When orthorhombic NiGe (space group Pnma) is calculated with PBEsol, the shear modulus G is 69 GPa and the Young's modulus is 180 GPa.
When the lithium nickel vanadium oxide LiNiVO4 (space group P4_322) (temperature: 300) is calculated with r²SCAN+U (remark: without scattering by spins), the lattice thermal conductivity along the most conductive direction at 300 K (BTE, r2SCAN+U) is 6.71 W m-1 K-1, the κl,avg (300 K, isotopically pure, BTE, r²SCAN+U) is 6.54 W m-1 K-1, the a-axis lattice thermal conductivity κ_lat at 300 K (r2SCAN+U, phonon BTE) is 6.39 W m-1 K-1, the κ_lat,b (300 K, BTE, r²SCAN+U) is 6.39 W m-1 K-1 and the c-axis lattice thermal conductivity at 300 K from the Boltzmann transport equation with r2SCAN+U is 6.71 W m-1 K-1.
When Sc5Sn3 intermetallic (space group P6_3/mcm) is calculated with r2SCAN, the enthalpy of formation is -0.75 eV atom⁻¹.
We ran Eliashberg theory (on r²SCAN's linear response, with PBEsol's spin-orbit correction) on the tantalum niobium carbide TaNb4C4 (space group C2/m) (spin-orbit: if heavy) and found that its Tc (isotropic Migdal–Eliashberg) is 1.1 K, its superconducting transition temperature from anisotropic Eliashberg theory in r2SCAN, including any correction for spin-orbit coupling is 1.3 K, its λep is 0.44, its Allen-Dynes logarithmic average frequency ωln (r2SCAN, any SOC correction included) is 30.2 meV, its γ (r2SCAN, with SOC correction if any) is 9.05 mJ/(mol K²) and its clean-limit London penetration depth (r2SCAN, with any spin-orbit correction) is 66 nm.
We ran r²SCAN's bands with HSE06's correction to the gap (with spin-orbit coupling) on ScSI (space group Pmmn) (temperature: 600, carriers: electrons, doping: 19) and found that its calculated SOC-corrected band gap is 2.49 eV.
When the barium nitride BaN (space group C2/m) is calculated with linear response in r²SCAN, the λep is 0.51.
We ran r2SCAN on the (310) face of iron germanide Fe4Ge (space group I4/m) and found that its surface energy per unit area is 2.00 J/m2.
When defect chalcopyrite CdGa2Te4 is calculated with DD-RSH-CAM with spin-orbit coupling, the calculated band gap is 1.91 eV.
We ran r2SCAN on La2Fe2S5 (space group Cmc21) (gap: own, wavelength: 589, thickness: 500) and found that its calculated absorption onset offset E_onset − Eg is 0.00 eV, its index of refraction at 589 nm is 2.93 and its birefringence at 589 nm is 0.484.
When ordered Sc1.5In0.5N (space group P6_3/mmc) is calculated with r2SCAN, the enthalpy of formation is -1.64 eV atom⁻¹.
We ran a learned potential, harmonic, on a structure that the potential relaxed and DFT didn't on the lanthanum magnesium nickel germanide LaMgNi2Ge2 (space group P-3m1) and found that its lowest Γ-point optical phonon frequency from a machine-learned potential (negative if imaginary) is 85 1/cm, its MLIP highest zone-center phonon frequency without the non-analytical correction is 306 1/cm, its phonon ω_min over cell-doubling q (ML potential, < 0 if imaginary) is 59 1/cm, its largest imaginary phonon frequency from a machine-learning potential (given as negative, 0 if none) is 0 1/cm, its maximum phonon frequency (machine-learning potential) is 315 1/cm and its MLIP-predicted mean phonon wavenumber is 166 1/cm.
We ran HSE06+D3 on cinnabar (HgS) (space group P3_221) and found that its calculated minimum direct band gap is 2.20 eV, its density ρ is 8.39 g/cm³ and its signed distance to the hull of all other phases (positive above) is -174 meV/atom. Experimentally, HgS (P3221) has a band gap of 2.1 eV (cinnabar (alpha), direct) and a density of 8.187 g/cm³ (cinnabar, 298 K, X-ray density).
When the (011) face of indium tin iodide In3SnI5 (space group P2_12_12_1) is calculated with r²SCAN+rVV10, the surface energy per unit area is 0.20 J/m2.
When NiRhSn4 intermetallic (space group P4/mmm) (gap: HSE06, wavelength: 228, period: 100, width: 30, height: 150) is calculated with Meep, on r²SCAN, the wire-grid PER at 228 nm is 23.9 dB and the 228 nm transmittance as a wire-grid polarizer is 49 %.
When wurtsalt ZnZrN2 (space group P3m1) is calculated with G₀W₀@r²SCAN (with r²SCAN's spin-orbit coupling added), the calculated energy of the minimum direct gap above Eg in G₀W₀ with SO coupling is 0.71 eV.
We ran r²SCAN+rVV10 on the potassium indium telluride KInTe2 (space group I-42d) and found that its calculated band gap is 1.54 eV.
We ran r²SCAN+DMFT at 600 K with a fixed double counting, paramagnetic, with an assumed rate for phonons on Fe5Ga3 intermetallic (space group Cmmm) and found that its DMFT-calculated dc resistivity in the PM phase at 600 K is 139 μΩ cm and its paramagnetic DMFT Seebeck coefficient at 600 K is 1 μV/K.
We ran r2SCAN on the potassium barium niobium oxide KBa2Nb3O9 (space group P-3m1) and found that its atomic volume is 13.4 A^3/atom.
When Dy2Ru3Ga9 intermetallic (space group Cmcm) is calculated with Meep, on r²SCAN, the wire-grid PER at 365 nm is 39.4 dB and the 365 nm transmittance as a wire-grid polarizer is 63 %.
We ran HSE06 on cubic spinel CuIn5S8 and found that its enthalpy of formation is -0.67 eV atom⁻¹.
When chalcopyrite CuAlS2 is calculated with r²SCANh, the calculated band gap is 3.00 eV. Experiment gives it a band gap of 3.5 eV (optical absorption and thermoreflectance).
We ran r2SCAN on the iridium telluride IrTe2 (space group C2/m) and found that its bulk modulus B is 95 GPa. Measurements on IrTe2 (P-3m1) find a bulk modulus of 126 GPa.
When Mg(SH)Cl (space group P6_3mc) is calculated with r²SCAN+rVV10, the shear modulus G is 11 GPa and the Young's modulus is 28 GPa.
When Cd2Sn2SbP3 (space group C2) is calculated with G₀W₀@r²SCAN, the fast impact-ionisation onset E_onset (electrons, G0W0) is 4.79 eV, the one-shot GW band gap adopted for the impact-ionization rate calculation is 0.75 eV, the G0W0 onset of fast hole-initiated impact ionisation is 3.6 eV and the electron lifetime τ(Ec + 15 eV) from G_0W_0 is 0.49 fs.